With HSE06@PBE, we obtain for orthorhombic PZO (space group Amm2, orthorhombic) (+3% equibiaxial strain in (100), other strain components zero) a computed smallest valence-to-conduction band gap at the same k-point of 4.090 eV.
Calculations on cubic Ta3VC4 (tantalum vanadium carbide) (space group Pm-3m, cubic) with SevenNet-0 (machine-learned potential) (remark: without LO-TO splitting) yield an ω_max(Γ) of 551 cm⁻¹.
Calculations on monoclinic YIn2Al2N5 (yttrium indium aluminum nitride) (space group Cm, monoclinic) (uniaxial strain ∥ [010]: -1%) with GGA-PBE yield an average volume per atom of 14.0 Å³ per atom.
Calculations on tetragonal SrPbSnTiO6 (space group I-4, tetragonal) with DFT-LDA yield a ρ_calc of 7.520 g/cc, an average nearest-neighbor distance ⟨dNN⟩ of 2.080 Å, a lattice constant a of 5.550 Å and a c-axis length of 7.993 Å.
Calculations on trigonal ordered CdS0.5Se0.5 (space group P3m1, trigonal) (biaxially strained by +0.75% in the (11-20) plane) with PBE+D3(BJ) yield an effective mass of electrons of 0.10 m_e.
Calculations on monoclinic ordered MoSe1.25S0.75 (space group Cm, monoclinic) (uniaxial strain ∥ [010]: +1%) with r²SCAN+D3(BJ) yield a reciprocal of the direction-averaged inverse hole effective mass of 0.827 m_e, a strain-induced change in total energy of 1.027 meV per atom and a tension-positive uniaxial stress of 1.782 GPa.
With GGA-PBE, we obtain for monoclinic Pt2CoPdGe2Si2 (space group Pm, monoclinic) an electronic density of states near the Fermi level (within about 0.2 eV) of 0.294 states/eV per atom.
Experiment gives KNbO3 (R3m) a highest zone-centre phonon of 600 cm⁻¹ (A1(TO) frequency). Calculations on rhombohedral KNbO3 (space group R3m) with SevenNet-0 (machine-learned potential) (remark: without LO-TO splitting) yield an ω_max(Γ) of 573 cm⁻¹.
Calculations on tetragonal GeSc2Te4 (space group I-4m2, tetragonal) with SevenNet-0 (machine-learned potential) yield an average volume per atom of 29.6 Å³ per atom.
With PET-OMat-S (machine-learned potential), we obtain for ZrVC2 (space group C2/m) a formation energy from the elements of -0.56 eV atom⁻¹.
With GFN1-xTB (tight binding), we obtain for hexagonal WSSe (space group P-6m2, hexagonal) an average volume per atom of 17.8 Å³ per atom.
With HSE06@PBE, we obtain for Ga4TeSe2S (space group P3m1) (P3m1 order with 0% unlike pairs) a computed band gap of 1.12 eV.
Experimentally, unstrained InGaO3 (β-Ga2O3 type, C2/m) has a band gap of 3.3 eV (approximate). Calculations on InGaO3 (space group Cm) (-2.4% uniaxial strain along [010]) with HSE03 yield a computed smallest valence-to-conduction band gap at the same k-point of 2.644 eV.
Calculations on Ta4OsFe2Ir (space group R-3m) with PET-OMat-S (machine-learned potential) yield a second-order elastic constant C44 of 46.69 GPa.
Calculations on orthorhombic HfTiSi2O8 (space group Pmmm, orthorhombic) (biaxially strained by -1.5% in the (010) plane) with r²SCAN yield an effective mass of electrons of 0.83 m_e.
With GGA-PBE, we obtain for monoclinic GeZrO4 (space group P2_1/m, monoclinic) (uniaxial strain ∥ [010]: -2%) a d_max from Zr to its first coordination shell of 2.242 Å and a mean transverse normal strain of 0.150 %.
With GGA-PBEsol, we obtain for monoclinic Ga2AlSb3 (gallium aluminum antimonide) (space group Pm, monoclinic) an average volume per atom of 28.8 Å³ per atom.
With GGA-PBEsol, we obtain for B2 cobalt aluminide an electronic density of states near the Fermi level (within about 0.2 eV) of 0.402 states/eV per atom.
With GGA-PBE, we obtain for monoclinic Au-Cu-Sn compound Au3CuSn4 (space group C2/m, monoclinic) (biaxially strained by -2% in the (001) plane) a d_max from Cu to its first coordination shell of 2.915 Å and a strain along the (001) plane normal of 2.515 %.
Calculations on trigonal Fe-Co-Pt compound Fe3Co2Pt (space group P-3m1, trigonal) (under +3.38% shear between [11-20] and [0001]) with PET-OMat-S (machine-learned potential) yield a strain-induced change in total energy of 1.186 meV per atom and a τ_shear of 0.970 GPa.
Calculations on orthorhombic ordered PtSn0.5Si0.5 (space group Pmn2_1, orthorhombic) (+2% equibiaxial strain in (001), other strain components zero) with r²SCAN (remark: doubtful) yield a strain-induced change in total energy of 14.10 meV per atom.
With GGA-PBEsol, we obtain for CdHg4ZnSe6 (space group Cm) a softest optical mode frequency at q = 0 (negative if unstable) of 22.89 cm⁻¹.
Measurements on unstrained Ag3SbS3 (pyrargyrite, R3c) find a band gap of 1.84 eV (powder, diffuse reflectance spectroscopy). Calculations on pyrargyrite Ag3SbS3 (space group R3c) (-1.2% biaxial strain in the (0001) plane) with HSE06@PBE yield a computed band gap of 0.94 eV.
Calculations on orthorhombic PtCo3Si4 (platinum cobalt silicide) (space group Amm2, orthorhombic) (under +3.38% shear between [100] and [001]) with GGA-PBE yield a magnetization M of 0.17 Bohr magnetons per atom.
With GGA-PBE, we obtain for tetragonal GeY2S4 (space group I-4m2, tetragonal) an average volume per atom of 23.8 Å³ per atom.
Calculations on monoclinic InGa7PAs7 (space group Cm, monoclinic) with PBE+D4 yield a formation energy from the elements of -0.28 eV atom⁻¹.
Calculations on La2NiGaSb4 (space group P-4m2) with GGA-PBEsol yield a formation energy from the elements of -0.69 eV atom⁻¹.
Experiment gives unstrained NiTe2 (P-3m1) a volume of 22.94 Å³/atom (diffraction). Calculations on melonite (nickel ditelluride) (biaxially strained by -1.5% in the (10-10) plane) with PBE+D3(BJ) yield an average volume per atom of 21.4 Å³ per atom.
Calculations on cubic Cs2MoTlF6 (cesium molybdenum thallium fluoride) (space group Fm-3m, cubic) with HSE yield a magnetization M of 0.30 Bohr magnetons per atom.
Calculations on orthorhombic Al-Nb compound Al2Nb (space group Fddd, orthorhombic) with PET-OMat-S (machine-learned potential) yield an average volume per atom of 17.3 Å³ per atom.
With WC, we obtain for rhombohedral Mg8ZnCdO10 (magnesium zinc cadmium oxide) (space group R-3m, rhombohedral) a computed smallest valence-to-conduction band gap at the same k-point of 2.211 eV.
With GGA-PBE, we obtain for monoclinic YLuTa2O8 (yttrium lutetium tantalum oxide) (space group P2, monoclinic) (uniaxial strain ∥ [100]: -3%) a lattice constant a of 4.948 Å, a lattice constant b of 5.813 Å, a c-axis length of 5.321 Å, a ρ_calc of 8.195 g/cc, an average nearest-neighbor distance ⟨dNN⟩ of 1.983 Å and a d_min(O–first shell) of 1.894 Å.